Simulation summary

w-BN was studied in G₀W₀@r2SCAN, where its G0W0-corrected r2SCAN minimum direct band gap equals 10.81 eV and its minimum direct gap minus fundamental gap from G0W0 on top of r2SCAN equals 3.44 eV. In experiments on BN (hexagonal (layered), P63/mmc), the smallest direct gap is 6.42 eV (film, 300 K, photocurrent excitation spectroscopy).
Within r2SCAN+rVV10 with independent particles and r2SCAN+rVV10's gap, TlYTe₂ (space group R3̄m) (gap: own, wavelength: 2000, thickness: 500) is found to have an independent-particle electronic dielectric constant of 9.31.
Within DD-r2SCANH with spin-orbit coupling, Cs₂LiPS₄ (space group Cmc2₁) is found to have a computed band gap Eg of 4.9 eV.
SrMgH₄ (space group Cmc2₁) was studied in hybrid DFT (HSE06), where its computed direct band gap equals 4.27 eV, its crystallographic density Dx equals 2.59 g/cm^3 and its formation energy with respect to competing phases equals -6 meV per atom.
BaZr2SnO6 (space group R3m) was studied in DFT (r2SCAN), where its volume equals 15 Å^3/atom.
NbTe₂ (space group Fd3̄m) was studied in r2SCAN+rVV10, where its formation energy per atom equals -0.4 eV atom⁻¹.
CuSiPS (space group Pmn2₁) was studied in DFT (r2SCAN), where its formation energy with respect to competing phases equals 20 meV per atom and its E_coh per atom equals 4.14 eV atom⁻¹.
Within DFT (r2SCAN), YZrSCl2 (space group C2/m) is found to have a volume of 24 Å^3/atom.
CaPd2Ge2 (space group I4/mmm) was studied in DFT (r2SCAN), where its plasmonic FOM (−Re ε/Im ε) at 633 nm equals 0.53, its reflectance R at λ = 633 nm equals 57 %, its luminous transmittance in daylight (10 nm film) equals 47 %, its reflectance contrast between polarisations at 633 nm equals 25 points, its intermediate-to-maximum principal plasma frequency ratio equals 0.91 and its imaginary part of the interband dielectric function averaged over 800–2500 nm equals 24.2.
Within phonons alone in PBEsol, at 300 K, YThP₂ (space group P4/mmm) is found to have an electron mean free path at 300 K of 13.1 nm.
Within DFT (r2SCAN), BaP₃ (space group C2/m) is found to have an optical dielectric constant of 8.86.
Pt₅GeP (space group P4/mmm) was studied in r2SCAN, from the optical spectrum, where its ωp,intra equals 3.57 eV.
Within DFT (r2SCAN), BaSrS₂ (space group R3̄m) is found to have a net spin moment of 0.0 μ_B/atom.
Ca₂SeS (space group R3̄m) was studied in hybrid DFT (HSE06), where its computed band gap Eg equals 3.1 eV.
PbTaS₂ (space group P6̄m2) was studied in optB86b-vdW, where its crystallographic density Dx equals 9.15 g/cm^3 and its density of states at the Fermi level equals 0.29 per eV per atom.
Within DFT (r2SCAN), CsBaBi₆ (space group R3̄m) is found to have a crystallographic density Dx of 7.97 g/cm^3, a formation energy with respect to competing phases of 112 meV per atom, an E_coh per atom of 2.38 eV atom⁻¹ and a density of states at the Fermi level of 0.57 per eV per atom.
K₂RhCl₅·H₂O (space group Pnma) was studied in r2SCAN+rVV10, where its formation energy per atom equals -1.5 eV atom⁻¹.
Within at 0 K, r2SCAN, RbNbWO₆ (space group Cc) is found to have a largest clamped electro-optic coefficient of 27.79 pm/V, a clamped Pockels figure of merit n³r maximised over direction of 264.2 pm/V and a highest ratio of constant-strain n³r to relative permittivity along the field of 5.32 pm/V.
ZnC₈ (space group P3̄m1) was studied in r2SCAN+rVV10, where its volume equals 10 Å^3/atom.
Within DFT (PBE), ThRu₃Si₂ (space group P6/mmm) (wavelength: 633, thickness: 10) is found to have a smallest principal value of ħω_p of 2.74 eV, a reflectance R at λ = 633 nm of 57 %, a plasmonic FOM (−Re ε/Im ε) at 633 nm of 0.00, a L* of 76, a CIE a* of 6 and a CIELAB yellow-blue coordinate b* of 0.00.
LiCuAl (space group P3m1) was studied in DFT (r2SCAN), where its computed band gap Eg equals 0.0 eV.
Within r2SCAN+rVV10, Ga (space group Fm3̄m) is found to have a net spin moment of 0.0 μ_B/atom.
CsTaS₃ (space group P6₃mc) was studied in r2SCAN+rVV10 with independent particles and HSE06's gap, where its independent-particle electronic dielectric constant equals 6.42, its variation of the optical absorption onset with polarisation equals 0.21 eV, its maximum theoretical power conversion efficiency (PCE) of a solar absorber layer 500 nm thick equals 16.9 % and its abs. coeff. (589 nm) equals 6.78 per μm.
Within hybrid DFT (HSE06), LaNbO₄ (space group Cmc2₁) is found to have a computed band gap Eg of 4.4 eV. When LaNbO4 (monoclinic fergusonite, C2/c) is measured, the band gap is 4.35 eV (powder, UV-vis diffuse reflectance).
K₂PbO₂ (space group P1̄) was studied in r2SCAN's bands fitted to HSE06's (with spin-orbit coupling), where its Eg used (HSE06+SOC) equals 2.72 eV.
AgScS₂ (space group Fd3̄m) was studied in DFT (r2SCAN), where its computed direct band gap equals 1.88 eV.
Ge3TeI2Br2 (space group P-3m1) was studied in hybrid DFT (HSE06), where its computed direct band gap equals 1.85 eV.
Within hybrid DFT (HSE06), Li₃LaBi₂ (space group P3̄m1) is found to have a computed band gap Eg of 0.3 eV.
Within r2SCAN+rVV10, TaO2I (space group Cmcm) is found to have a frequency of the most intense infrared-active mode of 492 cm-1, an integrated intensity of the strongest infrared band of 2522 km/mol per formula unit, a ΣI_IR/V (all modes) of 90.97 km/mol per Å³ and an ω_max(Γ) without LO-TO splitting of 799 cm-1.
Within DFT (r2SCAN), Ga₃AsP₂ (space group I4̄m2) is found to have a volume of 21 Å^3/atom.
Within DFT (r2SCAN), MgHg₂TeO₆ (space group C2/m) is found to have a volume of 12 Å^3/atom.
Within DFT (r2SCAN), CoNiBe₃ (space group I4mm) is found to have a crystallographic density Dx of 5.70 g/cm^3, a formation energy with respect to competing phases of 20 meV per atom, an E_coh per atom of 4.47 eV atom⁻¹ and a density of states at the Fermi level of 0.21 per eV per atom.